Computed values

compound, symmetry, system, expt., method, result
monoclinic titanium disilicide (TiSi2), "P2_1/m, no. 11", -, TiSi2 (Fddd): volume 14.14 Å³/atom (diffraction), HSE06, V/N 14.0 A^3/atom
rhombohedral PdPt3S8, "R-3m, no. 166", -, -, rev-vdW-DF2, E_f -0.42 eV atom⁻¹
Sr2Ir2CuSi3, Amm2, -, -, PBEsol, Debye temperature (elastic) 354.2 K
orthorhombic AlPd5Sc2, "Pbam, no. 55", "cobalt dopant on a palladium site (next to 2 Al, 7 Pd and 4 Sc), substituted fraction x = 1/20", -, HSE06, electronic density of states near the Fermi level (within about 0.4 eV) 0.388 states/eV per atom